First-principles data

- C₄₀H₂₈MnN₂O₆ (P1̄, triclinic): DFT-HSE06 theoretical band gap 2.05 eV
- Ba₂ZnO₃ (C2/c, monoclinic): GW (G0W0 from r²SCAN) theoretical band gap 4.87 eV
- Mn₄P₆N₁₂S (I4̄3m, cubic): DFT-HSE06 theoretical band gap 5.04 eV
- BiSeBr (Pnma, orthorhombic): GW (G0W0 from r²SCAN) theoretical band gap 2.45 eV [measured: band gap = 1.5 eV (experimental value quoted from Springer Materials)]
- Fe₂ScSnO₆ (P1, triclinic): DFT-HSE06 theoretical band gap 1.73 eV
- C₁₄H₂₈Al₄B₂Br₁₄N₄ (P1̄, triclinic): DFT-HSE06 theoretical band gap 3.63 eV
- MoP₄O₁₂ (P1̄, triclinic): DFT-HSE06 theoretical band gap 2.16 eV
- NaV(SO4)2 (R-3): DFT-HSE06 theoretical band gap 3.41 eV
- Ra₂MnB₆O₁₂ (R3̄, rhombohedral): DFT-HSE06 theoretical band gap 4.88 eV
- C19H13BrO3S (P-1): r²SCAN+rVV10 theoretical band gap 2.89 eV
- LiPuO₂(AsO₄) (P1̄, triclinic): DFT-HSE06 theoretical band gap 3.41 eV
- Sb₂Se₃ (R3̄c, rhombohedral): DFT-HSE06 theoretical band gap 0.34 eV [measured: Sb2Se3 (phase not stated): band gap = 1.2 eV (direct, approximate)]